Simulation summary

crystal, symmetry, case, experiment, theory, remark, atomic volume [A^3/atom]
monoclinic Ba4Sr3MgGe4, Pm, -, -, HSE, -, 35
hexagonal Nb2Cu, P63/mmc, under 20 GPa, -, mBEEF, -, 14
tetragonal W3In, P4/mmm, -, -, r²SCAN, -, 17
hexagonal MgLu2B6, P6/mmm, "P6/mmm-type order, 67% pairs of dissimilar atoms", -, r²SCAN, -, 11
hexagonal zirconium(IV) sulfide (ZrS2), P63mc, -, -, MACE-MPA-0+D3(BJ) (machine-learned potential), -, 22
Au8Zn2Cd, C2/m, -, -, GGA-PBEsol, -, 17
γ-ZrH, P42/mmc, -, volume = 13.01 Å³/atom (diffraction), DFT-LDA, -, 12
cubic LiHfIrGe, F-43m, -, -, WC, -, 15
monoclinic Cu2ZnGeS2Se2, C2, -, -, HSE, -, 20
rhombohedral Hf3Mo2C2N3, R3m, -, -, SevenNet-l3i5 (machine-learned potential), -, 11
cubic Zr6AgAu, Pm-3, -, -, PET-MAD-S 1.6 (machine-learned potential), -, 21
cubic ordered Hg0.75Zn0.25S, P-43m, P-42m-ordered, -, GGA-PBEsol, -, 24
tetragonal Ti4CrN4, I4/m, +3.6% isotropic strain within the (001) plane, -, r²SCAN, -, 11
trigonal ordered Sn0.5625Si0.4375, P3m1, +1.5% isotropic strain within the (0001) plane, -, MACE-MPA-0 (machine-learned potential), -, 29
monoclinic Rb2Si2Se5, C2/c, -3.6% isotropic strain within the (001) plane, -, r²SCAN, -, 31
rhombohedral ScInSe2, R-3m, -, -, r²SCAN, -, 26
Ca5PdAg4, P4/mmm, -0.5% uniaxial strain along [100], -, PET-OMAD-S (machine-learned potential), -, 23
tetragonal MoPt4, I4/mmm, -, -, r²SCAN, -, 15
orthorhombic Rh5Al3, Cmmm, +0.5% isotropic strain within the (001) plane, -, MACE-MPA-0 (machine-learned potential), -, 14
cubic LiSe2, Pa-3, -, -, GGA-PBEsol, -, 20
InAl4P4N, Imm2, -, -, GGA-PBEsol, -, 19
orthorhombic BaCuSi2, Cmcm, -, -, r²SCAN, -, 21
cubic cobalt mononitride (CoN), F-43m, -2% isotropic strain within the (110) plane, -, GGA-PBEsol, -, 9
monoclinic LuCoGaO4, Cm, under 6 GPa, -, CHGNet 0.3.0 (machine-learned potential), -, 12
rhombohedral HfWTi3C5, R3m, under 2 GPa, -, GGA-PBEsol, -, 10
triclinic C7H9NO2Se, P1, uniaxially strained by +2.4% along [001], -, r2SCAN+D3(BJ), doubtful: the cell isn't fully relaxed, 10
B2 TiRu, Pm-3m, -, volume = 14.47 Å³/atom (diffraction), HSE, -, 14
orthorhombic Li2HgSiS2Se2, Fmm2, -, -, r2SCAN0, -, 22
cubic Cr2AuSe4, Fd-3m, ↑↑ spin arrangement, -, r²SCAN, -, 21
monoclinic ordered Ba0.25Sr0.75AuSn, C2/m, -, -, GGA-PBEsol, -, 27
orthorhombic Cd2ZnSSe2, Cmc21, uniaxially strained by -2.4% along [100], -, HSE, -, 25
AgLi2PSe4, I-42m, -, -, DFT-LDA, -, 22